DFT results

1. Co$_2$Sc$_3$Ge$_3$ (No. 63), (001) biaxial strain, ε = +2%: r2SCAN cell volume per atom 16.7 Å3/atom [lab value: unstrained Co2Sc3Ge3 (Cmcm): volume 16.76 Å³/atom (diffraction)]
2. B2 LuAu (Pm-3m), -2% biaxial strain in the (111) plane: PET-OMat-S (machine-learned potential) cell volume per atom 21.5 Å3/atom [lab value: unstrained LuAu (Pm-3m): volume 21.35 Å³/atom (diffraction)]
3. Mo$_3$ZrSe$_3$Te$_5$ (No. 6), (001) biaxial strain, ε = +0.75%: PBE+D3(BJ) DOS within ~0.4 eV of E$_F$ 0.469 states/eV per atom, strain energy E$_s$ 0.736 meV per atom, mean in-plane normal stress in the tension-positive convention 0.721 GPa
4. ZrVN2 (P4/mmm): LDA DOS within ~0.2 eV of E$_F$ 0.745 states/eV per atom, average Fermi velocity 4.282 10⁵ m/s, DOS spin polarization near E$_F$ 29.31 %, largest on-site spin moment 0.576 Bohr magnetons
5. InAl$_3$P$_4$ (No. 215): SevenNet-l3i5 (machine-learned potential) cell volume per atom 22.1 Å3/atom
6. Co$_4$CaO$_8$ (No. 166), +1% strain applied along the [0001] axis: PET-OMat-S (machine-learned potential) cell volume per atom 11.8 Å3/atom
7. Mn6O (P-31m), +1.5% uniaxial strain along [0001]: PBEsol DOS within ~0.2 eV of E$_F$ 1.204 states/eV per atom, strain energy E$_s$ 2.215 meV per atom, axial stress under uniaxial loading (tensile positive) 4.310 GPa
8. Ni4SiGe3 (Pm): r2SCAN DOS within ~0.2 eV of E$_F$ 0.264 states/eV per atom